compound	space group	system	expt.	method	average volume per atom [Å³/atom]
LaCuO2	P6_3/mmc	biaxial ε∥ = +1%, (0001) plane	unstrained LaCuO2 (R-3m): volume = 18.10 Å³/atom (diffraction)	r²SCAN	18.3
ZrGeO4	Cmmm	-0.75% biaxial strain in the (010) plane	unstrained ZrGeO4 (I41/a): volume = 10.41 Å³/atom (diffraction)	TPSS	11.3
BaCa3S4	P4/mmm	at 2 GPa	-	HSE06	25.1
Cr2MoVN4	P3m1	+0.8% biaxial strain in the (0001) plane	-	PBEsol	8.6
Ag2O	Fm-3m	-	Ag2O (Pn-3m): volume = 17.50 Å³/atom (diffraction)	optB88-vdW	15.8
Fr2LaInI6	Fm-3m	-	-	r²SCAN	54.2
Cr2S3	R-3c	-	-	PBEsol	16.3
MnTe	Cmc2_1	biaxial ε∥ = -1.2%, (100) plane	unstrained MnTe (P63/mmc): volume = 25.08 Å³/atom (diffraction)	SevenNet-0+D3(BJ) (machine-learned potential)	30.7
Ba2Au4ZnGaIn2	C222	biaxial ε∥ = +1%, (001) plane	-	BEEF-vdW	26.6
Sr2SI2	P-3m1	-	-	rVV10	36.9
GaBNP	Pmc2_1	-	-	LAK	12.1
In2Al5P3As4	R3m	-1.5% uniaxial strain along [0001]	-	r²SCAN	23.1
BaHN	Pnma	-	-	r²SCAN	17.8
YHTeSe	Pm	-	-	PET-OMAD-S+D3(BJ) (machine-learned potential)	24.2
anticotunnite Na2S	-	-	Na2S (Fm-3m): volume = 23.39 Å³/atom (diffraction)	r²SCAN+D3(BJ)-ATM	20.6
CsRb3Te2	P-4m2	-	-	vdW-DF	56.4
TiPtSi	P-62m	-	-	PBEsol	14.6
LaPtAs	I4_1md	biaxial ε∥ = -1.5%, (110) plane	-	PBEsol	21.8
HfTaSe2Te2	P2/m	-	-	LDA	24.0
MgZn4S4Se	R3m	+2% biaxial strain in the (0001) plane	-	PBEsol	21.0
B20 PtAl	P213	-	-	EAM (force field)	15.3
Ba2LuSbO6	Fm-3m	-	-	optB88-vdW	14.9
CaHfN2	I41/amd	-	-	r²SCAN	12.9
Mg2SiO4	I-42d	-	Mg2SiO4 (Pnma): volume = 10.33 Å³/atom (298 K, diffraction)	LDA	10.6